DFT results

crystal & symmetry & case & method & remark & result & expt. \\
\hline
trigonal CdZnTe2 & P3m1 & - & PBE & doubtful & static dielectric constant 12.4 & - \\
rhombohedral Fe4CuNi2 & R-3m & - & PET-OMat-S (machine-learned potential) & - & formation energy 0.12 eV/atom & - \\
monoclinic HfTa2NbC4 & Cm & - & LDA & - & volume 11.1 Å³/atom & - \\
tetragonal HfZrN2 & P4/mmm & - & PBE & without LO-TO splitting & highest zone-center phonon frequency 493 cm-1 & - \\
trigonal LaAlO3 & P3m1 & - & PBE & - & volume 13.8 Å³/atom & LaAlO3 (Pm-3m): volume 11.08 Å³/atom (diffraction) \\
monoclinic NaLi2F3 & P2/m & biaxially strained by +1% in the (010) plane & PBEsol & - & longest distance from Na to its first shell of neighbours 2.215 Å; strain normal to the (010) plane -0.635 % & - \\
cubic SbO2 & Fm-3m & P = 16 GPa & PBE & - & density of states at the Fermi level 0.421 states/eV per atom; mean Fermi velocity 4.326 10⁵ m/s & - \\
orthorhombic WMo3S8 & Pmm2 & (010) plane strained biaxially by +3%, remaining dimensions unchanged & MACE-MPA-0+D3(BJ) (machine-learned potential) & - & energy relative to the unstrained cell 32.91 meV/atom; mean in-plane stress, positive in tension 9.054 GPa & - \\
CdTiN2 & R-3m & +1.6% biaxial strain in the (0001) plane & PET-OMat-S (machine-learned potential) & - & volume 11.8 Å³/atom & - \\
monoclinic FeCoNi2 & Cm & - & LDA & - & shortest distance from Fe to its first shell of neighbours 2.415 Å; longest distance from Fe to its first shell of neighbours 2.453 Å & - \\
rhombohedral CaPtZnGa & R3m & lattice fixed to that of SrPtZnGa & r2SCAN & - & density of states within about 0.2 eV of the Fermi level 0.431 states/eV per atom; mean Fermi velocity 6.370 10⁵ m/s & - \\
MgCd2Zn2S5 & R3m & at 4 GPa & WC & - & hole mass (harmonic mean over directions) 0.464 m_e & - \\
monoclinic Fe3CoPt4 & C2/m & -0.5% uniaxial deformation along [001] & EAM (force field) & - & energy relative to the unstrained cell 0.137 meV/atom; uniaxial stress, positive in tension -0.733 GPa & - \\
tetragonal CsKZnSe2 & P-4m2 & - & HSE06@PBE & - & calculated smallest direct gap 1.986 eV & - \\
trigonal ZrMoN2 & P-3m1 & - & PET-OMat-S (machine-learned potential) & - & elastic constant C44 184.7 GPa & - \\
trigonal HgMg2SeTe2 & P3m1 & biaxially strained by -1.2% in the (0001) plane & PBEsol & - & energy relative to the unstrained cell 2.082 meV/atom; mean in-plane stress, positive in tension -0.881 GPa & - \\
rhombohedral MgI2 & R-3m & - & r2SCAN+D4 & - & volume 34.9 Å³/atom & MgI2 (P-3m1): volume 34.18 Å³/atom (150 K, diffraction) \\
SnSi9 & I-4 & - & HSE06@PBE & - & calculated band gap 1.13 eV & - \\
Ta4Si3Ge & Cmmm & - & PET-OMAD-S (machine-learned potential) & - & formation energy -0.25 eV/atom & - \\
trigonal WMoN2 & P-3m1 & - & rev-vdW-DF2 & - & volume 10.1 Å³/atom & - \\
hexagonal Y2MnCoO6 & P-6m2 & - & MACE-MPA-0 (machine-learned potential) & not the ground state & shear modulus (Hill average) 50.62 GPa; Young's modulus (Hill average) 136.0 GPa; elastic constant C11 181.6 GPa; elastic constant C12 114.7 GPa; elastic constant C13 127.1 GPa; elastic constant C33 213.1 GPa & - \\
orthorhombic TaSi2C3 & Imm2 & - & rev-vdW-DF2 & - & density of states within about 0.2 eV of the Fermi level 0.217 states/eV per atom & - \\
rhombohedral ZnSnN2 & R3m & - & PET-MAD-S 1.6+D3(BJ) (machine-learned potential) & - & volume 13.4 Å³/atom & - \\
hexagonal CrP & P63/mmc & lattice fixed to that of CrAs & LDA & - & density of states within about 0.2 eV of the Fermi level 0.639 states/eV per atom; spin polarisation near the Fermi level 26.42 %; largest spin moment on one atom 2.544 μB & - \\